Measurements on unstrained Mg2GeO4 (Fd-3m) find a volume of 10.01 Å³/atom (diffraction). Calculations on Mg2GeO4 in P-3m1 (-1% biaxial strain in the (0001) plane) with MACE-MPA-0 (machine-learned potential) yield an atomic volume of 11.2 Å3/atom.

Calculations on CoAl (cobalt aluminide) in R-3m with GGA-PBE yield an atomic volume of 12.4 Å3/atom.